DFT results

NaAgO [I4/mmm], neutral O vacancy by DFT-HSE06 -> change in total cell magnetization due to one vacancy 0.00 μB
Pm2InTe [Cmcm] by r²SCAN+rVV10 -> volume 30.4 Å³/atom
Lu8Y7TiO18(O2)7 [P1] by DFT-r2SCAN -> modulus of rigidity 61 GPa, Young's modulus 163 GPa
Lu3SbO7 [Cmcm] by DFT-r2SCAN -> r2SCAN electronic dielectric constant 4.01
B2 CoGa, double counting: fixed, kelvin: 600, wavelength: 633 by r²SCAN+DMFT at 600 K with a fixed double counting -> band gap in the paramagnetic state (DMFT optics) 0.0 eV, reflectivity at 633 nm (DMFT) 47 %, α_DMFT(λ = 633 nm) 50.7 per μm, ∫σ_DMFT(ω)dω/∫σ_band(ω)dω for ħω below 0.5 eV 84 %, solar absorptance αs of the smooth metallic surface (DMFT) 49 %, visible light transmittance of a 10 nm metal film (DMFT) 39 %
K2Cu2ThS4 [C2/m] by DFT-r2SCAN -> net magnetization 0.00 μB per atom
B-Ta2O5 by DFT-r2SCAN -> bulk modulus B0 139 GPa
LaYO3 [Ibca] by DFT-r2SCAN -> ρ_calc 5.50 g/cm^3, ΔE vs. competing phases 31 meV atom⁻¹, E_coh per atom 7.06 eV/atom
CuInTeS [I212121] by HSE06+D3 -> volume 24.6 Å³/atom
ZrS3 [P21/m] by r²SCAN+rVV10 -> E_exf 20.4 meV/Å²
Pt3Sb(114) [I4/mmm] by DFT-r2SCAN -> workfunction 5.12 eV
MnGa2I8 [C2/m] by r²SCAN+U+rVV10 -> modulus of rigidity 6 GPa, Young's modulus 15 GPa
RbSnTe2(112) [I4/mcm] by DFT-r2SCAN -> ionization potential (IP) 4.06 eV
pyrochlore La2Hf2O7 [Fd-3m] by r²SCAN, at 300 K with vibrations -> mean atomic volume at room temperature (r²SCAN, lattice vibrations included) 14.37 Å³/atom
Lu2Mn2O7 [Fd-3m] by r²SCAN+U -> largest atom-resolved magnetic moment 2.69 μB, μ_0M_s 0.59 T, energy gain of the FM state over the most stable alternative spin configuration 5 meV per magnetic atom [experiment: saturation moment per atom 0.4727 μB (powder, 5 K, magnetization versus field)]
ScTi2N3 [Immm], dilute Hf solute by DFT-r2SCAN -> dilute heat of solution of Hf -2.85 eV, enthalpy of solution of Hf at saturation 0.60 eV, volume change per Hf solute atom 5.1 Å^3
BaCa3Zr4O12 [P4/mmm] by DFT-r2SCAN -> volume 14.1 Å³/atom
LaBiV2O8 [I-4m2] by DFT-HSE06 -> theoretical energy gap 4.57 eV
Bi2In3S7 [C2/m] by DFT-HSE06 -> theoretical direct gap Eg^dir 1.98 eV
Ca2BiMnO6 [Cmc21] by DFT-r2SCAN -> bulk modulus B0 72 GPa
Bi2TeS2 [R3m] by rev-vdW-DF2 -> net magnetization 0.00 μB per atom
NdNiB5O10 [P21/c] by a search for hops corrected in HSE06 (with a learned potential, which alone relaxed some or all structures) -> lowest barrier to long-range interstitial Cu migration with the HSE06 hybrid functional 1.039 eV
LaPtGe [I41md] by DFT-PBEsol -> ρ_calc 10.04 g/cm^3, ΔE vs. competing phases 17 meV atom⁻¹, DOS at EF 0.61 per eV per atom
magnetoplumbite-type LaFe12O19 by r²SCAN+U -> theoretical direct gap Eg^dir 0.74 eV
YSb3S6(20-1) [P21/m] by r²SCAN+rVV10 -> γ_surf 0.41 J m⁻²
ZnSnN2 [P3m1] by DFT-r2SCAN -> ρ_calc 7.23 g/cm^3, ΔE vs. competing phases 132 meV atom⁻¹, E_coh per atom 3.53 eV/atom
V6Fe7 [R-3m] by DFT-r2SCAN -> modulus of rigidity 89 GPa, Young's modulus 224 GPa
SrV4O10 [P-1] by r²SCAN+U -> volume 12.8 Å³/atom
Hf2Nb3Si4 [P41212] by DFT-r2SCAN -> net magnetization 0.00 μB per atom
Hg8Cd7SbO16 [C2/m] by DFT-HSE06 -> theoretical energy gap 0.00 eV
TiMnSb [P4/nmm] by DFT-r2SCAN -> net magnetization 0.00 μB per atom
Mg2TaIr3 [Cmmm] by DFT-r2SCAN -> bulk modulus B0 192 GPa